Calculated properties

Crystal, Space group, Theory, Cell volume per atom [Å³ per atom], observed
ordered WS₁.₅Se₀.₅, "Pm, No. 6", rev-vdW-DF2, 18.7, -
rock-salt PbSe, -, PW91, 29.8, volume = 28.71 Å³/atom (diffraction)
Bi₂Se, "P3̄m1, No. 164", DFT-PBEsol, 30.0, -
In₂NP, "P3m1, No. 156", PET-MAD-S 1.6 (machine-learned potential), 20.3, -
RbAuCl₃, "C2/m, No. 12", DFT-r2SCAN, 29.7, -
SnPb2Mg3Se6, C2/m, DFT-r2SCAN, 24.7, -
TiTa2VO8, P2/m, PET-OMat-S (machine-learned potential), 11.7, -
CaBe₂Ge₂, "P4/nmm, No. 129", DFT (LDA), 15.0, volume = 16.03 Å³/atom (diffraction)
ordered Zr₀.₂₅Ti₀.₇₅O₂, "C222, No. 21", MACE-MPA-0 (machine-learned potential), 12.6, -
Ba8HfZrO12, R-3, DFT-PBEsol, 18.0, -
ZnGePAs, R3m, SevenNet-0 (machine-learned potential), 22.1, -
ScBi3O4Se2, Amm2, MACE-MPA-0 (machine-learned potential), 18.4, -